Nb5As3 (Pnma): theory against experiment

Volume
- calculated, r²SCAN: 17.07 Å³/atom
- experiment: 16.90 Å³/atom (diffraction)

Density
- calculated, r²SCAN: 8.38 g/cm³
- experiment: 8.46 g/cm³ (Hf5As3 type, X-ray density, X-ray diffraction)